Formula & Symmetry & System & Method & Remark & Result & experiment \\
\hline
Bi4Te3S3 & R3m, No. 160 & - & r²SCAN+rVV10 & - & energy of the cheapest swap of two unlike atoms 1.35 eV & - \\
Sr3Au4Ge4 & Immm & - & r2SCAN meta-GGA & - & density 8.60 g/cm³; energy above competing phases -4 meV/atom; cohesive energy 3.79 eV/atom; states at Fermi level 0.44 per eV per atom & - \\
Rb2GeTeO6 & R3, No. 146 & - & r²SCAN+rVV10 & - & bulk modulus 77 GPa & - \\
HfTi2O6 & C2/m & (10-1) surface & r²SCAN+rVV10 & - & ionization energy 7.25 eV & - \\
AlCdCuTe3 & Cm, No. 8 & - & an optimally tuned hybrid with spin-orbit coupling & - & calculated band gap 1.72 eV & - \\
Ge3Se4(011) surface & P212121, No. 19 & - & r²SCAN+rVV10 & - & surface energy 0.27 J/m2 & - \\
Zn9Ni2Sm & I41/amd, No. 141 & - & r2SCAN meta-GGA & 4f moments left out & net magnetic moment 0.00 μB/atom & - \\
In2Ag2Ba(302) surface & Pnma, No. 62 & - & r2SCAN meta-GGA & - & work function 3.39 eV & - \\
Ge8Te7Se & R3m & - & the study of doping limits (r²SCAN+rVV10, against HSE06's band edges) & - & n-type doping limit below the conduction-band bottom 0.54 eV; p-type doping limit above the valence-band top -0.48 eV & - \\
AlY3O6 & Cmc21, No. 36 & - & G₀W₀@r²SCAN & - & calculated band gap by G0W0 6.74 eV & - \\
Ti8ON4 & P-4m2 & - & r2SCAN meta-GGA & - & density 5.05 g/cm³; energy above competing phases 53 meV/atom; cohesive energy 6.26 eV/atom; states at Fermi level 0.60 per eV per atom & - \\
VMn2O5(100) surface & C2/c, No. 15 & - & r²SCAN+rVV10 & may be polar & surface energy 1.09 J/m2 & - \\
PtTaTe5 & Cmcm, No. 63 & - & r²SCAN+D4 & - & density 8.43 g/cm³; energy above competing phases -10 meV/atom; states at Fermi level 0.20 per eV per atom & - \\
beta-Cu3Ti(012) surface & - & - & r2SCAN meta-GGA & - & surface energy 2.07 J/m2 & - \\
SnCoZr & P-62m, No. 189 & - & r2SCAN meta-GGA & - & volume 17.6 Å³/atom & volume 17.48 Å³/atom (diffraction) \\
Ti16C8BiAs7 & P-6m2, No. 187 & - & r2SCAN meta-GGA & - & volume 13.6 Å³/atom & - \\
Nb4Ti3Ba8O24 & P-3m1, No. 164 & carriers: electrons & HSE06 with spin-orbit coupling where it matters, at 300 K & - & density-of-states mass of the electrons in HSE06 1.60 mₑ & - \\
ZnGaAsS & R3m & (11-20) surface, against: ZnS & HSE06, as a correction to r²SCAN+rVV10 & - & ionisation energy by HSE06 5.51 eV; electron affinity by HSE06 3.47 eV & - \\
Zn16PdPr2 & R3m, No. 160 & - & r2SCAN meta-GGA & - & density 7.82 g/cm³; energy above competing phases -1 meV/atom; states at Fermi level 0.35 per eV per atom & - \\
AlInAg2Se4 & I-4, No. 82 & - & r²SCAN+rVV10 & - & formation energy -0.60 eV/atom & - \\
BeHgSe2 & Pna21, No. 33 & - & HSE06 hybrid DFT & - & calculated least direct gap 1.96 eV & - \\
Ga3O3N & R-3m & - & HSE06 hybrid DFT & - & net magnetic moment 0.00 μB/atom & - \\
Ga3LaCaOS6(011) surface & P21, No. 4 & - & r2SCAN meta-GGA & - & surface energy 0.68 J/m2 & - \\
LiMgIrAl & F-43m & - & RPA on RPBE's orbitals, for r²SCAN's lowest face & - & surface energy by the RPA 1.17 J/m² & - \\
AlGaCu2O4 & P-3m1, No. 164 & - & the study of doping limits (r²SCAN, against HSE06's band edges) & - & n-type doping limit below the conduction-band bottom 1.093 eV; p-type doping limit above the valence-band top -0.75 eV & - \\
Fe3AlSi2 & P-3m1 & - & r2SCAN meta-GGA & - & net magnetic moment 0.00 μB/atom & - \\
BiAl7Si16O42(O2)3 & P1 & - & HSE06 hybrid DFT & - & calculated band gap with spin-orbit coupling 3.59 eV & - \\
GaGeTe & R-3m & - & G₀W₀@r²SCAN (with r²SCAN's spin-orbit coupling added) & - & calculated least direct gap by G0W0 with spin-orbit coupling 1.03 eV; calculated excess of the least direct gap over the band gap by G0W0 with spin-orbit coupling 0.00 eV & - \\
Sr(OH)I & Pnma & - & r2SCAN meta-GGA & - & volume 22.4 Å³/atom & - \\
SnSi29N40 & Pm, No. 6 & - & r2SCAN meta-GGA & - & density 3.35 g/cm³; energy above competing phases 20 meV/atom; cohesive energy 5.94 eV/atom & - \\
CuZr2As & P21/m, No. 11 & - & r2SCAN meta-GGA & - & formation energy -0.81 eV/atom & - \\
VCa2O3 & C2/m, No. 12 & - & r²SCAN+U & - & density 4.03 g/cm³; energy above competing phases 35 meV/atom & - \\